KRbCd2Co2Cl12 (space group C2) was studied in r2SCAN, where its volume per atom equals 27.8 Å³/atom.
Within r2SCAN, Zr2CrRh (space group Cmmm) is found to have an E_f of -0.34 eV atom⁻¹.
ordered Cd0.5Hg0.25Zn0.25Se0.25Te0.75 (space group Pmm2) was studied in PET-OMat-S (machine-learned potential), where its arithmetic mean of the Voigt and Reuss shear moduli equals 14.99 GPa, its Young's modulus (Voigt–Reuss–Hill average) equals 39.79 GPa, its Poisson's ratio (Voigt–Reuss–Hill average) equals 0.327, its polycrystalline P-wave velocity equals 3.127 km s⁻¹, its polycrystalline transverse sound velocity equals 1.585 km s⁻¹ and its Debye temperature from elastic wave velocities equals 164.7 K.
PtO (space group F-43m) was studied in r2SCAN, where its volume per atom equals 14.6 Å³/atom. As measured, PtO (P42/mmc) has a volume of 12.34 Å³/atom (diffraction).
Within PBEsol, CoAg2Cu (space group P4/mmm) (fixed CoPt2Cu cell) is found to have a net magnetization of 0.40 Bohr magnetons per atom.
Zr2Pt6B (space group Fm-3m) was studied in SevenNet-l3i5 (machine-learned potential), where its lowest optical-branch frequency at the BZ center (negative for an imaginary mode) equals 12.07 cm-1.
Within r2SCAN, Zr6CuP2 (space group P-62m) is found to have a density of states within about 0.2 eV of the Fermi energy of 0.871 states/eV per atom, an arithmetic mean of the Voigt and Reuss shear moduli of 70.52 GPa, a Young's modulus (Voigt–Reuss–Hill average) of 179.5 GPa, an elastic constant C11 of 221.9 GPa, an elastic constant C12 of 92.08 GPa and an elastic constant C13 of 89.49 GPa.
Within r2SCAN, BaAu3Cu2 (space group P6/mmm) is found to have an E_f of -0.36 eV atom⁻¹.
Sc2TaMn2 (space group Cmmm) was studied in r2SCAN+rVV10 (remark: doubtful), where its volume per atom equals 17.9 Å³/atom.
InGa2TiP4 (space group P-42m) was studied in HSE06, where its net magnetization equals 0.12 Bohr magnetons per atom.
CsLaS2 (space group R-3m) was studied in LDA, where its m_e* equals 0.57 m_e.
Within LDA, Ti2VSi2 (space group P4/mbm) (remark: doubtful: it includes the strain energy of another functional's geometry) is found to have an E_f of -0.77 eV atom⁻¹.
FeTi2Ge2 (space group P4/mbm) was studied in WC, where its net magnetization equals 0.21 Bohr magnetons per atom.
Within PBEsol+DMFT, hexagonal FeGe (-3% [0001] uniaxial strain) is found to have a largest long-lived d-shell local moment in the paramagnetic state of 1.093 μB, a maximum instantaneous local moment of a d shell of 1.964 μB and a mass enhancement factor of 2.704.
Within PBEsol, Ba2IrInO6 (space group C2/m) is found to have a ρ_calc of 8.169 g/cm3, a mean nearest-neighbour distance of 2.141 Å, a cell parameter a of 10.04 Å, a cell parameter along the b axis of 5.788 Å, a unit cell dimension c of 5.817 Å and a lattice angle β of the conventional cell of 125.4 deg.
Y4Hf2As5P (space group Cm) (-2.4% uniaxial strain along [010]) was studied in r2SCAN, where its calculated band-gap energy equals 0.00 eV.
FeCoAl4O8 (space group F-43m) was studied in r2SCAN (remark: not the ground state), where its volume per atom equals 9.5 Å³/atom.
NaBiS2 (space group Pm) was studied in r2SCAN, where its volume per atom equals 24.0 Å³/atom.
TiZrVTe6 (space group Cm) was studied in rVV10, where its net magnetization equals 0.18 Bohr magnetons per atom.
Ta2Nb3Hg (space group Cmmm) was studied in MACE-MPA-0 (machine-learned potential), where its volume per atom equals 18.6 Å³/atom.
Within rMS-RPBEl, Cd2EuSb2 (space group P-3m1) is found to have a density of states within about 0.2 eV of the Fermi energy of 0.470 states/eV per atom, a degree of spin polarisation around E_F of 93.08 % and a largest local spin magnetic moment μ_spin of 6.634 μB.
Within TPSS, HfSi3Se8 (space group C2/m) is found to have a density of states within about 0.4 eV of the Fermi energy of 0.206 states/eV per atom.
Co (space group I4/mmm) was studied in PBEsol, where its density of states within about 0.2 eV of the Fermi energy equals 1.336 states/eV per atom, its average Fermi velocity equals 3.418 10⁵ m/s, its degree of spin polarisation around E_F equals -77.90 % and its largest local spin magnetic moment μ_spin equals 1.781 μB. When Co (P63/mmc) is measured, the ordered moment is 1.71 μB (powder, for Co).
Within rSCAN, Sn3Si5C8 (space group P3m1) is found to have a density of states within about 0.4 eV of the Fermi energy of 0.171 states/eV per atom.
Pd3GeSe5 (space group R3) was studied in SevenNet-0 (machine-learned potential), where its bulk modulus equals 77 GPa.
Within HSE06, ZnP2 (space group R3m) (-0.5% biaxial strain in the (11-20) plane) is found to have a density of states within about 0.2 eV of the Fermi energy of 0.267 states/eV per atom and an average Fermi velocity of 11.15 10⁵ m/s.
Within MACE-MPA-0 (machine-learned potential), K2Cu (space group P6/mmm) (remark: without LO-TO splitting) is found to have a highest Γ-point phonon frequency of 126 cm-1.
Within PBEsol+DMFT, Mn2C (space group Pnnm) is found to have a largest long-lived d-shell local moment in the paramagnetic state of 0.979 μB, a maximum instantaneous local moment of a d shell of 2.184 μB and a mass enhancement factor of 2.208.
Within SOGGA, Ti4Pd3Pt (space group Fmm2) is found to have an E_f of -0.66 eV atom⁻¹.
Within EAM (force field), TaPt2Ni (space group I4/mmm) (remark: doubtful: it relaxed to a cell whose proportions differ from the given one's by over 8%) is found to have a lowest optical-branch frequency at the BZ center (negative for an imaginary mode) of 95.07 cm-1.
Within r2SCAN, KMgIrCl6 (space group P312) (remark: without LO-TO splitting) is found to have a highest Γ-point phonon frequency of 326 cm-1.
MoRuIrO6 (space group P3m1) was studied in HSE06, where its density of states within about 0.2 eV of the Fermi energy equals 0.139 states/eV per atom, its degree of spin polarisation around E_F equals 24.23 % and its largest local spin magnetic moment μ_spin equals 1.777 μB.